DFT results

delta-HfN by vdW-DF → density of states within about 0.4 eV of the Fermi level 0.313 states/eV per atom
AlB2-type HfB2 in P6/mmm by PBEsol → density of states within about 0.4 eV of the Fermi level 0.088 states/eV per atom, shear modulus (Hill average) 253.5 GPa, Young's modulus (Hill average) 577.2 GPa, elastic constant C11 622.8 GPa, elastic constant C12 69.40 GPa, elastic constant C13 136.3 GPa; vs measured: shear modulus 223 GPa (ceramic), Young's modulus 581 GPa (polycrystal, 97.2% dense, micro-indentation at 3 N)
cubic TaTi₃C₄ in Pm3̄m, No. 221 by SCAN → density of states within about 0.4 eV of the Fermi level 0.214 states/eV per atom
L12 PdAu3 in Pm-3m by PBEsol (remark: doubtful) → density of states within about 0.4 eV of the Fermi level 0.351 states/eV per atom